Simulation summary

crystal & space group & system & experiment & functional & remark & result \\
\hline
Ge4Pd3Ru & Pm & - & - & r²SCAN & - & crystal density 9.400 g/cm^3; average nearest-neighbor distance 2.481 angstrom; cell length a 5.805 angstrom; cell length b 3.343 angstrom; lattice constant c 6.470 angstrom; lattice parameter β (conventional cell) 90.06 deg \\
Li7Pt & Fm-3m & +2% biaxial strain in the (001) plane & - & r²SCAN & - & crystal density 3.256 g/cm^3; largest Li–ligand distance in the first coordination shell 2.854 angstrom; out-of-plane strain normal to (001) -3.578 % \\
CoPt2Cu2 & P-3m1 & - & - & GGA-PBEsol & - & crystal density 14.72 g/cm^3; average nearest-neighbor distance 2.565 angstrom; cell length a 2.671 angstrom; lattice constant c 10.52 angstrom; average distance from the Pt site to its 12 nearest neighbors 2.653 angstrom \\
CuOsSc2 & P4/mmm & - & - & r²SCAN & - & crystal density 8.475 g/cm^3; average nearest-neighbor distance 2.776 angstrom; cell length a 3.234 angstrom; lattice constant c 6.439 angstrom; average distance from the Cu site to its 14 nearest neighbors 3.006 angstrom \\
CCdMo2 & R3m & - & - & r²SCAN & - & crystal density 9.084 g/cm^3; average nearest-neighbor distance 2.330 angstrom; cell length a 3.047 angstrom; lattice constant c 21.58 angstrom; average distance from the Cd site to its 13 nearest neighbors 3.070 angstrom \\
Ir2Cu5 & R-3m & - & - & GGA-PBEsol & - & crystal density 13.38 g/cm^3; average nearest-neighbor distance 2.542 angstrom; cell length a 2.636 angstrom; lattice constant c 43.43 angstrom; average distance from the Ir site to its 12 nearest neighbors 2.648 angstrom \\
HgIn2Sc & P4/mmm & - & - & r²SCAN & - & crystal density 8.942 g/cm^3; average nearest-neighbor distance 3.140 angstrom; cell length a 4.475 angstrom; lattice constant c 4.407 angstrom; average distance from the Hg site to its 12 nearest neighbors 3.148 angstrom \\
PbSn4Te5 & I4/mmm & - & - & r²SCAN & - & crystal density 6.675 g/cm^3; average nearest-neighbor distance 3.173 angstrom; cell length a 4.530 angstrom; lattice constant c 32.01 angstrom; average distance from the Pb site to its 6 nearest neighbors 3.221 angstrom \\
BrKO3 & P21/m & - & BrKO3 (R3m): density 3270 kg/m³ (291 K) & GGA-PBEsol & - & crystal density 3.014 g/cm^3; average nearest-neighbor distance 1.895 angstrom; cell length a 4.446 angstrom; cell length b 6.029 angstrom; lattice constant c 7.207 angstrom; lattice parameter β (conventional cell) 107.8 deg \\
Ta3W2 & C2/m & - & - & r²SCAN & - & crystal density 17.75 g/cm^3; average nearest-neighbor distance 2.766 angstrom; cell length a 13.35 angstrom; cell length b 4.557 angstrom; lattice constant c 5.659 angstrom; lattice parameter β (conventional cell) 98.45 deg \\
Al6HfLu3Zn2 & R3m & - & - & r²SCAN & - & crystal density 7.578 g/cm^3; average nearest-neighbor distance 2.800 angstrom; cell length a 5.395 angstrom; lattice constant c 25.98 angstrom; average distance from the Lu site to its 16 nearest neighbors 3.186 angstrom \\
AsTe & Fm-3m & +1% uniaxial strain along [001] & - & r²SCAN & - & crystal density 6.496 g/cm^3; average nearest-neighbor distance 2.947 angstrom; smallest first-neighbour distance of arsenic 2.947 angstrom; largest As–ligand distance in the first coordination shell 2.981 angstrom; mean strain normal to the load axis -0.175 % \\
Fe2Al3Sn & Fd-3m & - & - & r²SCAN & - & crystal density 5.880 g/cm^3; average nearest-neighbor distance 2.441 angstrom; cell length a 11.21 angstrom; average distance from the Sn site to its 12 nearest neighbors 2.702 angstrom \\
BaFeO6Y2 & R-3 & - & - & r²SCAN & - & crystal density 5.232 g/cm^3; average nearest-neighbor distance 2.088 angstrom; cell length a 6.012 angstrom; lattice constant c 14.20 angstrom; average distance from the Y site to its 6 nearest neighbors 2.293 angstrom \\
rock salt AlN & - & -0.75% uniaxial strain along [001] & unstrained AlN (hexagonal, P63mc): density 3.25 g/cm³ (293 K) & HSE & - & crystal density 4.171 g/cm^3; average nearest-neighbor distance 2.000 angstrom; smallest first-neighbour distance of aluminum 2.000 angstrom; largest Al–ligand distance in the first coordination shell 2.020 angstrom; mean strain normal to the load axis 0.211 % \\
AgCdS2Tl & P2/c & - & - & r²SCAN & - & crystal density 6.206 g/cm^3; average nearest-neighbor distance 2.573 angstrom; cell length a 6.964 angstrom; cell length b 5.631 angstrom; lattice constant c 6.920 angstrom; lattice parameter β (conventional cell) 105.5 deg \\
MnNi2PdPt2 & P2/m & - & - & GGA-PBEsol & - & crystal density 14.14 g/cm^3; average nearest-neighbor distance 2.589 angstrom; cell length a 4.492 angstrom; cell length b 2.688 angstrom; lattice constant c 6.510 angstrom; lattice parameter β (conventional cell) 91.49 deg \\
GaIr3 & Fm-3m & - & - & r²SCAN & - & crystal density 18.35 g/cm^3; average nearest-neighbor distance 2.668 angstrom; cell length a 6.162 angstrom; average distance from the Ir site to its 8 nearest neighbors 2.668 angstrom \\
Al4NP2Sb & Ima2 & - & - & r²SCAN & - & crystal density 3.280 g/cm^3; average nearest-neighbor distance 2.189 angstrom; cell length a 7.597 angstrom; cell length b 7.616 angstrom; lattice constant c 10.70 angstrom \\
C8H12S4 & P-1 & - & - & HSE06+D3 & - & crystal density 1.429 g/cm^3; average nearest-neighbor distance 1.248 angstrom; cell length a 6.628 angstrom; lattice constant c 6.958 angstrom; average first-shell bond length around the S site 1.482 angstrom \\
Ge2Zr & P4/nmm & - & - & r²SCAN & - & crystal density 6.856 g/cm^3; average nearest-neighbor distance 2.744 angstrom; cell length a 3.625 angstrom; lattice constant c 8.718 angstrom; minimum pair distance r_min around Zr sites 2.835 angstrom \\
Hg3S2Se & P-4m2 & P-4m2 order with 44% unlike pairs & - & r²SCAN & - & crystal density 7.548 g/cm^3; average nearest-neighbor distance 2.594 angstrom; cell length a 4.261 angstrom; lattice constant c 18.05 angstrom \\
Fe3V & Pm-3m & - & - & r²SCAN & doubtful & crystal density 7.566 g/cm^3; average nearest-neighbor distance 2.569 angstrom; cell length a 3.633 angstrom; average distance from the Fe site to its 12 nearest neighbors 2.569 angstrom \\
C23H12F3NO6Te4 & P-1 & - & - & rVV10 & - & crystal density 2.605 g/cm^3; average nearest-neighbor distance 1.296 angstrom; cell length a 8.434 angstrom; cell length b 8.535 angstrom; lattice constant c 18.03 angstrom; average distance from the Te site to its 2 nearest neighbors 2.128 angstrom \\
AsBr4Rb & C2 & - & - & GGA-PBEsol & - & crystal density 3.621 g/cm^3; average nearest-neighbor distance 2.646 angstrom; cell length a 10.96 angstrom; cell length b 5.351 angstrom; lattice constant c 8.235 angstrom; lattice parameter β (conventional cell) 114.3 deg \\
Ag2Au6GaSb & C2 & - & - & GGA-PBEsol & - & crystal density 15.03 g/cm^3; average nearest-neighbor distance 2.854 angstrom; cell length a 4.972 angstrom; cell length b 14.83 angstrom; lattice constant c 4.951 angstrom; lattice parameter β (conventional cell) 105.9 deg \\
NiO3Zr & R-3 & - & - & r²SCAN & - & crystal density 5.790 g/cm^3; average nearest-neighbor distance 2.039 angstrom; cell length a 5.319 angstrom; lattice constant c 13.90 angstrom; average distance from the Zr site to its 6 nearest neighbors 2.118 angstrom \\
F3PtTl & Pm-3m & - & - & r²SCAN & - & crystal density 9.297 g/cm^3; average nearest-neighbor distance 2.348 angstrom; cell length a 4.336 angstrom; average distance from the Pt site to its 6 nearest neighbors 2.168 angstrom \\
LaNaO6Sn2 & P4/mmm & - & - & r²SCAN & - & crystal density 6.220 g/cm^3; average nearest-neighbor distance 2.175 angstrom; cell length a 4.025 angstrom; lattice constant c 8.162 angstrom; average distance from the Sn site to its 6 nearest neighbors 2.035 angstrom \\
Co4S3Sb4Se & R3 & - & - & HSE & - & crystal density 7.453 g/cm^3; average nearest-neighbor distance 2.393 angstrom; cell length a 8.286 angstrom; lattice constant c 10.10 angstrom; average distance from the Co site to its 6 nearest neighbors 2.430 angstrom \\
Co3PdPt2 & P3m1 & - & - & r²SCAN & - & crystal density 14.00 g/cm^3; average nearest-neighbor distance 2.552 angstrom; cell length a 2.678 angstrom; lattice constant c 12.86 angstrom; average distance from the Co site to its 12 nearest neighbors 2.619 angstrom \\
AgO2Tl & R-3m & - & a = 3.568, c = 18.818 Å (3-layer polytype, powder) & r²SCAN & - & crystal density 8.758 g/cm^3; average nearest-neighbor distance 2.122 angstrom; cell length a 3.431 angstrom; lattice constant c 19.20 angstrom; average distance from the Tl site to its 6 nearest neighbors 2.282 angstrom \\